With GW (G₀W₀@PBE), we obtain for GaAl3O6 (space group R3) (+2.4% biaxial strain in the (0001) plane) a computed direct band gap of 6.243 eV. Experiment gives GaAl3O6 (alloy, R-3c) a band gap of 7.88 eV (film, XPS energy-loss onset).

Calculations on B6N5P (space group Cm) ((010) in-plane biaxial strain of -2%) with r²SCAN yield an electron effective mass m* of 0.42 m₀.

Calculations on AgCu3Ni2Sn2 (space group Amm2) with PBE yield a density of states within about 0.2 eV of the Fermi energy of 0.460 states/eV per atom.

With PBE+D3(BJ), we obtain for AuTe2I (space group Pmma) ((010) in-plane biaxial strain of +1.5%) (remark: doubtful) a density of states within about 0.2 eV of the Fermi energy of 0.104 states/eV per atom.

Calculations on ordered Ge0.3Si0.7 (space group Cm) (uniaxial strain ε = -0.8% along [010]) with RPBE yield a computed bandgap of 0.45 eV. In experiments on Ge0.3Si0.7 (alloy, amorphous), the optical gap is 1.5 eV (film, hydrogenated amorphous alloy).

Calculations on Ge3C (space group P3m1) with MACE-MPA-0 (machine-learned potential) (remark: without LO-TO splitting) yield a maximum zone-center phonon frequency (no LO-TO splitting) of 571 cm⁻¹.

With MACE-MPA-0+D3(BJ) (machine-learned potential), we obtain for ordered Ge0.5Si0.5O2 (space group C2221) a cell volume per atom of 14.4 A^3/atom.

Calculations on K4As3 (space group Cmcm) with PET-OMat-S (machine-learned potential) yield a bulk modulus B of 16 GPa.

With PET-OMat-S (machine-learned potential), we obtain for HfZrMo2N4 (space group C2) a bulk modulus B of 277 GPa.

Calculations on ScGaN2 (space group P3m1) (+1% biaxial strain in the (11-20) plane) with PBE yield a computed direct band gap of 2.064 eV.

Calculations on MoSbI (space group P-6m2) with optB88-vdW yield a density of states within about 0.2 eV of the Fermi energy of 1.099 states/eV per atom.

With GFN1-xTB (tight binding), we obtain for C (space group R-3m) (initially R-3m, polymorph 2) a relative energy (diamond lattice taken as zero) of 215.6 meV per atom.